Computed values

With PET-MAD-S 1.6 (machine-learned potential), we obtain for rhombohedral Sr₃Bi₂ [R3̄c] a V/N of 45.7 Å³/atom. Calculations on monoclinic AlNi₂Cu₅ [C2/m] (under 20 GPa pressure) with PET-OMAD-S (machine-learned potential) yield a V/N of 10.3 Å³/atom. Calculations on trigonal ScBiO₃ [P3̄m1] with PBEsol yield a V/N of 13.1 Å³/atom. In experiments on ScBiO3 (C2), the volume is 13.73 Å³/atom (diffraction). With HSE06+D3, we obtain for orthorhombic CClF₃ [Cmc2₁] (remark: doubtful: two programs disagree under rev-vdW-DF2) a V/N of 16.9 Å³/atom. With r²SCAN, we obtain for rhombohedral In₄NSb₃ [R3m] (under 6 GPa pressure) a V/N of 27.2 Å³/atom. Calculations on Nb4Pd3 [P6/mmm] with LDA yield a V/N of 16.0 Å³/atom. With PET-OMAD-S (machine-learned potential), we obtain for Ag2ZnSiO4 [Pc] (+0.5% biaxial strain in the (010) plane) a V/N of 12.8 Å³/atom. As measured, unstrained Ag2ZnSiO4 (Pc) has a volume of 12.98 Å³/atom (diffraction). With r²SCAN, we obtain for Co5Pd [P-3m1] a V/N of 11.6 Å³/atom.